{"compound": "YAl3Ga2N6", "space_group": "P3m1", "system": "-1.2% biaxial strain parallel to (0001)", "method": "DFT-HSE06", "theoretical Eg [eV]": 1.48}
{"compound": "ordered GeSe0.5Te0.5", "system": "2D sheet, +1% in-plane uniaxial strain perpendicular to the shortest lattice vector", "method": "r²SCAN+rVV10", "CBM depth below vacuum [eV]": 3.63}
{"compound": "CuNi", "space_group": "P-6m2", "system": "2.5 GPa", "method": "DFT-r2SCAN", "theoretical Eg [eV]": 0.00}
{"compound": "Mg2ZnS3", "space_group": "P-3m1", "method": "GW (G0W0 from PBE)", "theoretical Eg (direct) [eV]": 3.324}
{"compound": "CdZnO2", "space_group": "P3m1", "method": "DFT-r2SCAN", "heat of formation [eV per atom]": -1.35}
{"compound": "ordered In0.25Ga0.75N", "space_group": "P3m1", "method": "GFN1-xTB (tight binding)", "V/N [Å³ per atom]": 13.9}
{"compound": "Y2GeSiO7", "space_group": "Cm", "method": "PBE0@PBE", "theoretical Eg [eV]": 7.13}
{"compound": "Ni2PCl", "space_group": "P4mm", "method": "rev-vdW-DF2", "V/N [Å³ per atom]": 16.3}
{"compound": "ScBiFe2O6", "space_group": "C2/m", "method": "PBE+U", "theoretical Eg [eV]": 0.00}
{"compound": "PbCdSSe", "space_group": "Pmm2", "method": "PET-MAD-S 1.6 (machine-learned potential)", "V/N [Å³ per atom]": 26.6}
{"compound": "ordered W0.5Mo0.5S2", "system": "2D sheet", "method": "HSE06@PBE", "ionization potential (IP) [eV]": 5.98}
{"compound": "γ-dicobalt silicate", "measured": "Co2SiO4 (olivine, Pnma): ordered moment 3.86 μB (single crystal, for Co, 2.5 K, Co1 site (0,0,0), total moment, single-crystal neutron diffraction)", "method": "DFT-PBE", "N(E) within ~0.4 eV of EF [states/eV per atom]": 0.577, "spin polarization P close to the Fermi level [%]": -99.53, "largest atomic spin magnetic moment [μ_B]": 2.552}
{"compound": "HfMnO2S2", "space_group": "Cmmm", "system": "at 16 GPa", "method": "DFT-PBEsol", "N(E) within ~0.2 eV of EF [states/eV per atom]": 0.162, "spin polarization P close to the Fermi level [%]": 26.50, "largest atomic spin magnetic moment [μ_B]": 2.538}
{"compound": "In3GaTe4", "space_group": "P3m1", "system": "-2% biaxial strain in the (0001) plane", "method": "HSE06@PBE", "theoretical Eg (direct) [eV]": 1.189}
{"compound": "Li3Zn", "space_group": "Fm-3m", "method": "DFT (LDA)", "N(E) within ~0.2 eV of EF [states/eV per atom]": 0.440, "⟨vF⟩ [10⁵ m/s]": 7.481, "arithmetic mean of the Voigt and Reuss shear moduli [GPa]": 10.45, "Hill-averaged Young's modulus [GPa]": 27.98, "C11 [GPa]": 32.05, "C12 [GPa]": 27.20}
{"compound": "NaLaTi2O6", "space_group": "Amm2", "system": "+3.6% shear strain between [010] and [001]", "method": "DFT-PBE", "remark": "doubtful", "mh* (harmonic average over directions) [m_0]": 1.323}
{"compound": "Sn2Pb3SSe4", "space_group": "Cm", "method": "MACE-MPA-0 (machine-learned potential)", "remark": "without LO-TO splitting", "highest-frequency Γ mode without LO–TO splitting [cm-1]": 167}
{"compound": "In2GaAl3N6", "space_group": "P31m", "system": "[0001] axis strained uniaxially by -2.4%", "method": "MACE-MPA-0+D3(BJ) (machine-learned potential)", "V/N [Å³ per atom]": 12.1}
{"compound": "Ti4S5Se3", "space_group": "P3m1", "method": "PBE+D3(BJ)", "V/N [Å³ per atom]": 19.3}
{"compound": "AsNbO4", "space_group": "Pmn2_1", "method": "MACE-MPA-0+D3(BJ) (machine-learned potential)", "V/N [Å³ per atom]": 15.1}
{"compound": "KPb2SbF2", "space_group": "P-6m2", "system": "2 GPa", "method": "DFT-PBE", "N(E) within ~0.2 eV of EF [states/eV per atom]": 0.123}
{"compound": "Fe2Ru3Ni3", "space_group": "Pmmm", "method": "PET-OMat-S (machine-learned potential)", "lowest optical phonon frequency at Γ (imaginary shown as negative) [cm-1]": 123.8}
{"compound": "Fe3Si (triiron silicide)", "space_group": "Fm-3m", "measured": "volume 11.24 Å³/atom (diffraction)", "method": "DFT-PBEsol", "V/N [Å³ per atom]": 10.7}
{"compound": "rutile TiO2", "space_group": "P42/mnm", "system": "+0.75% uniaxial strain along [001]", "measured": "unstrained TiO2 (rutile, P42/mnm): smallest direct gap 3.2 eV", "method": "GFN1-xTB (tight binding)", "theoretical Eg (direct) [eV]": 1.476}
{"compound": "PbSn2SSe2", "space_group": "P-3m1", "system": "under biaxial strain of -3.6% in the (11-20) plane, other dimensions fixed", "method": "DFT-PBEsol", "remark": "without LO-TO splitting", "highest-frequency Γ mode without LO–TO splitting [cm-1]": 222}
{"compound": "Hf3SnO8", "space_group": "P-4m2", "system": "2 GPa", "method": "DFT-PBE", "average electron effective mass [m_0]": 0.44}
{"compound": "K2AgGaH6", "space_group": "Fm-3m", "method": "MACE-MPA-0 (machine-learned potential)", "heat of formation [eV per atom]": -0.11}
{"compound": "PbSrHfSnO6", "space_group": "P4/mmm", "method": "revPBE", "remark": "doubtful: it includes the strain energy of another functional's geometry", "heat of formation [eV per atom]": -2.14}
{"compound": "Ta3NbTi2C6", "space_group": "Pm", "method": "DFT-PBE", "lattice parameter a [Å]": 5.429, "b [Å]": 3.141, "lattice parameter c [Å]": 7.681, "volumetric mass density [g cm⁻³]": 10.19, "mean nearest-neighbour distance [Å]": 2.196, "β (conventional cell) [°]": 90.01}
{"compound": "ordered Ge0.875Si0.125", "space_group": "R3", "system": "under +2.25% shear between [0001] and [1-100]", "method": "DFT (LDA)", "mean nearest-neighbour distance [Å]": 2.417, "min. Ge–1NN distance [Å]": 2.376, "largest Ge–ligand distance in the first coordination shell [Å]": 2.489}
{"compound": "ReNiP", "space_group": "Pnma", "method": "DFT-r2SCAN", "remark": "doubtful: it includes the strain energy of another functional's geometry", "heat of formation [eV per atom]": -0.27}
{"compound": "zinc-blende GaAs", "space_group": "F-43m", "system": "-1% biaxial strain in the (110) plane", "method": "bond-order (force field)", "energy relative to the unstrained structure [meV per atom]": 2.122, "average in-plane stress (σxx + σyy)/2 (tensile > 0) [GPa]": -1.507}